Computed values

compound, space group, system, experimental value, method, remark, result
CaCd2ZnTe4, I-4, -, -, DFT (r2SCAN), -, calculated minimum direct energy gap 1.700 eV
AuAlTe2, I-42d, on the lattice of AuGaTe2, -, hybrid DFT (HSE06), -, calculated minimum direct energy gap 1.144 eV
1T-HfS2, P-3m1, +2.4% shear strain between [1-100] and [11-20], -, DD-RSH-CAM, -, calculated minimum direct energy gap 2.745 eV
SrPbF6, R-3, [1-100]–[11-20] shear strain: +2.25%, -, mTASK, -, calculated minimum direct energy gap 5.944 eV
LiSb3O4Cl2, Amm2, +1% biaxial strain in the (100) plane, -, AM05, -, calculated minimum direct energy gap 2.439 eV
rhombohedral Al4C3, -, [1-100]–[0001] shear strain: +2.25%, -, WC, -, calculated minimum direct energy gap 1.964 eV
MgCd2SeTe2, P3m1, -, -, HSE06@PBE, -, calculated minimum direct energy gap 1.631 eV
CuAlSTe, Cc, +1% equibiaxial strain in (001), -, evGW@r2SCAN, -, calculated minimum direct energy gap 2.250 eV
SnPbS2, R-3m, -, -, DFT (r2SCAN), doubtful: the gap is so narrow that the bands may be crossed or inverted, calculated minimum direct energy gap 0.077 eV
Sr2OS, R-3m, -, -, DFT (LDA), -, calculated minimum direct energy gap 2.701 eV
Li2BaSnTe2Se2, Fmm2, at the lattice parameters of Li2SrSnTe2Se2, -, hybrid DFT (HSE06), -, calculated minimum direct energy gap 1.741 eV
ZrPt3S8, P-3m1, on the lattice of Hf3ZrS8, -, rVV10, -, calculated minimum direct energy gap 0.812 eV
vacancy-ordered double perovskite Rb2TiCl6, Fm-3m, -, -, MS-B86bl, -, calculated minimum direct energy gap 2.657 eV
KTlO2, R-3m, -, -, WC, -, calculated minimum direct energy gap 1.053 eV
Ba4AsSe2Br, P2/m, at the lattice parameters of Ba4AsSe2Cl, -, DSH, -, calculated minimum direct energy gap 1.499 eV
Cd3S2Te, P6_3mc, -, -, r2SCANh, -, calculated minimum direct energy gap 0.829 eV
YLu3S8, P1, -, -, hybrid DFT (HSE06), -, calculated minimum direct energy gap 3.144 eV
SrSe, P6_3/mmc, -, "SrSe (NaCl type, Fm-3m): smallest direct gap = 4.47 eV (single crystal, 2 K, direct gap at X point)", hybrid DFT (HSE06), -, calculated minimum direct energy gap 3.457 eV
ScIn2N3, P-3m1, "-1.5% biaxial strain in the (0001) plane, other dimensions held", -, DFT (PBEsol), -, calculated minimum direct energy gap 1.309 eV
InAlS3, R3c, [0001] axis strained uniaxially by -3%, -, DSH, -, calculated minimum direct energy gap 3.096 eV
4H-SiC, P6_3mc, [0001]–[1-100] shear strain: +1.5%, "unstrained SiC (cubic, F-43m): smallest direct gap = 6.0 eV (300 K)", RS-DDH, -, calculated minimum direct energy gap 4.457 eV
ZnSiN2, P3m1, "uniaxially strained by +1.5% along [11-20], zero transverse strain", -, LDA+U, -, calculated minimum direct energy gap 0.976 eV
KNaMg2As2, P4mm, -, -, hybrid DFT (HSE06), -, calculated minimum direct energy gap 1.646 eV; Voigt–Reuss–Hill shear modulus 16.22 GPa; Young's modulus (Voigt–Reuss–Hill average) 41.34 GPa; single-crystal elastic constant C11 76.04 GPa; single-crystal elastic constant C12 7.58 GPa; single-crystal elastic constant C13 19.01 GPa
wurtzite-derived Zn2PN3, -, [100] axis strained uniaxially by -2%, -, DD-RSH-CAM, -, calculated minimum direct energy gap 5.762 eV
GaCl2Br, C2/m, at 1.5 GPa, -, PBEsol+D3(BJ), -, calculated minimum direct energy gap 3.493 eV
Ag3SiF7, Cm, +1.5% equibiaxial strain in (100), -, DD-r2SCANH+SOC, -, calculated minimum direct energy gap 5.306 eV
In3Al3NP5, P3m1, [1-100] axis strained uniaxially by +1.5%, -, r2SCANh, doubtful, calculated minimum direct energy gap 0.351 eV
Na2MgSnBr6, R3, -, -, hybrid DFT (HSE06), -, calculated minimum direct energy gap 3.998 eV
Cd2ZnSe3, Imm2, -, "Cd2ZnSe3 (alloy, P63mc): band gap = 1.99 eV (295 K, photoluminescence)", DFT (r2SCAN), -, calculated minimum direct energy gap 1.194 eV
delafossite AgAlO2, R-3m, +0.8% equibiaxial strain in (0001), -, hybrid DFT (HSE06), -, calculated minimum direct energy gap 4.210 eV
Li2SnI4, C2/m, -, -, hybrid DFT (HSE06), -, calculated minimum direct energy gap 3.240 eV
Ga5P4Sb, Cm, at the lattice parameters of Ga5As4Sb, -, r2SCAN+D4+SOC, -, calculated minimum direct energy gap 0.641 eV